## Zn₂Al₂InMnS₈ [C2/m]
PBEsol+DMFT results
maximum dynamically screened moment of a d shell in the paramagnetic state: 3.910 Bohr magnetons
largest instantaneous d-shell moment m_inst: 4.032 Bohr magnetons

## ordered Hf₀.₅Zr₀.₅N [P6̄m2]
HSE06 results
near-Fermi-level density of states (DOS, window half-width ≈ 0.4 eV): 0.210 states/eV per atom

## Au₃Al₂ [R3̄m], neutral Al_{Au} center (12-fold site), 35-atom supercell
r²SCAN+SOC results
near-Fermi-level density of states (DOS, window half-width ≈ 0.4 eV): 0.325 states/eV per atom

## Zr3S5Te [R3]
rev-vdW-DF2 results
formation energy from the elements: -1.56 eV per atom

## Sr2Mn2SnO8 [C2/m]
r2SCAN results
directionally averaged hole effective mass (harmonic mean): 2.908 m_e
max. atomic spin moment ms: 2.633 Bohr magnetons

## cubic perovskite CsCdF₃, Mg_{Cd} center, on 1 of 7 sublattice sites
PBEsol results
energy of substitution: -3.96 eV

## Zr5Te4 [I4/m], Ta substituting for Zr (12-fold site), 6.67% Ta
PBEsol results
near-Fermi-level density of states (DOS, window half-width ≈ 0.4 eV): 0.582 states/eV per atom

## BaSbO₃ [C2/m]
HSE06 results
calculated band gap: 1.42 eV
observed: BaSbO3 (breathing-distorted cubic perovskite, Fm-3m): smallest direct gap 2.54 eV (powder, 300 K, diffuse reflectance spectroscopy)

## Y₃InS [Cmcm]
PBEsol results
formation energy from the elements: -1.16 eV per atom

## Mg2Ge [P31m], Pb substituting for Mg (4-fold site), 1 in 18
PET-OMat-S (machine-learned potential) results
energy of substitution: 1.27 eV

## CoSn₄(100) [P4/nbm], 12.4 Å thick
r2SCAN results
remark: doubtful
near-Fermi-level density of states (DOS, window half-width ≈ 0.2 eV): 0.474 states/eV per atom

## double perovskite MgLa₂GeO₆, Bi_{Ge} center, on 1 of 7 sublattice sites
PBEsol results
total spin magnetic moment of the cell: 1 Bohr magnetons
max. atomic spin moment ms: 0.174 Bohr magnetons

## Co₄PtNi₂(112̄0) [R3m], 3.8 Å thick
EV93 results
near-Fermi-level density of states (DOS, window half-width ≈ 0.2 eV): 1.226 states/eV per atom
spin polarization P close to the Fermi level: -70.99 %
max. atomic spin moment ms: 2.031 Bohr magnetons

## Si₃Ge₂C₃ [C2]
PET-OMAD-S+D3(BJ) (machine-learned potential) results
polycrystalline transverse sound velocity: 5.134 km s⁻¹
ΘD (elastic): 720.6 K

## ordered HfS₀.₅Se₁.₅, Sb_{Se} center (site 1 of 3) in a sheet, on 1 of 18 sublattice sites
PBEsol results
E_vac − EF: 5.52 eV

## CdAlInO₄ [Imma]
MACE-MPA-0 (machine-learned potential) results
cell volume per atom: 12.5 Å3/atom

## Cd2HgSTe2 [I-4m2]
LDA results
G_Hill: 13.81 GPa
modulus of elasticity (Hill average): 38.20 GPa
C11: 79.76 GPa
C12: 37.95 GPa
C13: 48.63 GPa
C33: 62.22 GPa

## MnCoAlB₂(010) [Amm2], 7.2 Å thick
HSEsol results
remark: doubtful
E_vac − EF: 4.73 eV

## Hf₂N(101̄0) [P3̄m1], 13.9 Å thick
r2SCAN results
E_vac − EF: 3.67 eV

## UIn₃ [Pm3̄m], Ga_{In} center, on 1 of 24 sublattice sites
PBEsol results
near-Fermi-level density of states (DOS, window half-width ≈ 0.4 eV): 1.471 states/eV per atom
total spin magnetic moment of the cell: 0.000 Bohr magnetons

## YbPdPb [P6̄2m], Au_{Pd} center (next to 3 Pb and 6 Yb), 16.7% Au-doped
r2SCAN results
remark: doubtful: the average over energy may be far from the value at the Fermi level itself, and can even change the other way
near-Fermi-level density of states (DOS, window half-width ≈ 0.4 eV): 4.554 states/eV per atom

## Sc₂CS(112̄0) [P6₃/mmc], 5.1 Å thick
r²SCAN+rVV10 results
ionisation energy: 4.05 eV

## LuB₁₂(001) [Fm3̄m], 7.4 Å thick
HSE06 results
calculated band gap: 0.00 eV
observed: bulk LuB12 (Fm-3m): band gap 0 eV (a metal, no gap)

## Mg₂In₇(0001) [P3̄1m], 14.6 Å thick
WC results
remark: doubtful: the k-mesh, or the interpolation on it, may be too coarse
E_vac − EF: 4.15 eV

## NiB₄O₇ [Cmcm]
r2SCAN results
lattice parameter along the a axis: 10.85 angstrom
lattice parameter b: 6.341 angstrom
unit-cell parameter c: 5.179 angstrom

## Ru₂AgCu₃(110) [Amm2], 4.4 Å thick
LDA results
γ_surf: 1.89 J/m2

## Cs₂PtF₄Cl₂ [I4/mmm]
PBEsol results
calculated band gap: 1.99 eV

## In2Te5(II) [C2/c]
MS-PBEl results
remark: doubtful: it includes the strain energy of another functional's geometry
formation energy from the elements: -0.22 eV per atom
observed: In2Te5 (phase not stated): formation enthalpy -175.3 kJ/mol (298.15 K)

## Ni2B [I4/mcm], In substituting for B, 1 in 8
HSE06 results
energy of substitution: 3.50 eV

## La₂BiO₂ [I4/mmm], Ti_{La} center, on 1 of 10 sublattice sites
PET-MAD-S 1.6 (machine-learned potential) results
energy of substitution: 2.37 eV

## Ni₅Si₂ [P2/m], Ag_{Ni} center (11-fold site), on 1 of 20 sublattice sites
r2SCAN results
near-Fermi-level density of states (DOS, window half-width ≈ 0.4 eV): 0.530 states/eV per atom

## Mn₂Co₃Ni₃ [P4mm]
HSE06 results
remark: doubtful: the cell isn't fully relaxed
formation energy from the elements: -0.22 eV per atom